Simulation summary

Within PET-OMat-S (machine-learned potential), Ga4AlP2As3 (I-4m2) is found to have an atomic volume of 23 Å^3/atom. TiP (P6_3/mmc) was studied in rSCAN, where its DOS near EF (about ±0.2 eV) equals 0.358 states/eV per atom. Hf3ZrO8 (Amm2) was studied in SCAN (remark: doubtful: it includes the strain energy of another functional's geometry), where its enthalpy of formation equals -3.9 eV/atom. Ge3Si (P3m1) was studied in GFN1-xTB (tight binding), where its atomic volume equals 24 Å^3/atom. RbLiF2 (C2/c) (+0.8% uniaxial strain parallel to [100]) was studied in PBE+D3(BJ), where its electron effective mass equals 0.54 m₀. Within DFT (LDA), TiGa (P4/nmm) (in the unit cell of TiAl) is found to have a lowest zone-centre optic mode frequency (negative when imaginary) of -47.30 1/cm. Within vdW-DF-C09, SbBP2 (P3m1) is found to have a DOS near EF (about ±0.2 eV) of 0.250 states/eV per atom and a mean Fermi speed of 11.78 10⁵ m/s. ZrSiO4 (P2_1) was studied in DFT-PBEsol, where its atomic volume equals 10 Å^3/atom. When ZrSiO4 (I41/amd) is measured, the volume is 10.88 Å³/atom (diffraction). Within TPSS, SnC3 (P-4m2) is found to have an atomic volume of 10 Å^3/atom. HfW3Mo2N6 (P-3m1) was studied in DFT-PBEsol, where its atomic volume equals 10 Å^3/atom. Within TPSS, Bi-IV is found to have a DOS near EF (about ±0.2 eV) of 0.556 states/eV per atom. GdOs2B2 (Fddd) was studied in PBE+U, where its lattice parameter a equals 6.704 Å, its lattice parameter b equals 9.012 Å and its c equals 9.889 Å.